DFT results

HfWN<sub>2</sub> (space group P-3m1); MACE-MPA-0 (machine-learned potential); elastic constant C44 120.9 GPa; Poisson's ratio (Hill average) 0.312; longitudinal speed of sound in a polycrystal 5.211 km/s; transverse speed of sound in a polycrystal 2.722 km/s; elastic Debye temperature 407.1 K
MgCdTe<sub>2</sub> (space group P3m1), under 2 GPa pressure; optB88-vdW; mean electron mass 0.12 m_e
zinc germanium nitride (space group P2<sub>1</sub>/c); PET-OMat-S (machine-learned potential); volume 12.4 Å³/atom; vs measured: ZnGeN2 (Pna21): volume 11.40 Å³/atom (diffraction)
K<sub>2</sub>AgAlCl<sub>6</sub> (space group Fm-3m); HSE06; theoretical smallest direct gap 3.696 eV
B4 magnesium sulphide; PBEsol; bulk modulus 58 GPa; vs measured: MgS (Fm-3m): bulk modulus 78.9 GPa (powder, high-pressure equation of state)
Li<sub>3</sub>Cr<sub>2</sub>O<sub>5</sub> (space group Cm); r²SCAN; largest spin moment on one atom 2.710 μB
In<sub>5</sub>AlP<sub>6</sub> (space group Pm), -0.5% biaxial strain parallel to (001); PBE; lattice constant a 7.163 Å; lattice constant b 4.138 Å; lattice constant c 10.21 Å; density 4.317 g/cm³; mean distance to the nearest neighbour 2.503 Å; shortest distance from In to its first shell of neighbours 2.542 Å
Ba<sub>2</sub>SnTiO<sub>6</sub> (space group Amm2), +1.5% [010] uniaxial strain; PBEsol; longest distance from Ba to its first shell of neighbours 2.996 Å; mean transverse strain -0.261 %
Sn<sub>2</sub>GeTe<sub>3</sub> (space group P-3m1); PET-MAD-S 1.6 (machine-learned potential); volume 30.5 Å³/atom
Zr<sub>3</sub>Si<sub>3</sub>N<sub>8</sub> (space group R3); PBE; volume 12.0 Å³/atom
Nb<sub>3</sub>WS<sub>8</sub> (space group Imm2); GFN1-xTB (tight binding) (remark: doubtful: this method may have relaxed the cell to another structure than the given one); density of states within about 0.4 eV of the Fermi level 0.721 states/eV per atom
MgCdCl4, 2D form, biaxially strained in plane by +0.75%; revPBE+D3(BJ); ionization energy 7.88 eV
Ca2ZrTiO6 (space group P4/mmm); MS2 (remark: doubtful); hole mass (harmonic mean over directions) 1.338 m_e
YScLa<sub>2</sub>O<sub>6</sub> (space group P2<sub>1</sub>/c); PBEsol; volume 14.0 Å³/atom
Rh<sub>3</sub>PtNi<sub>2</sub>Al<sub>6</sub> (space group P4mm), -1.5% biaxial strain parallel to (001); AM05; theoretical band gap 0.00 eV
Nb2AsP (space group Cm); TPSS; density of states within about 0.4 eV of the Fermi level 0.278 states/eV per atom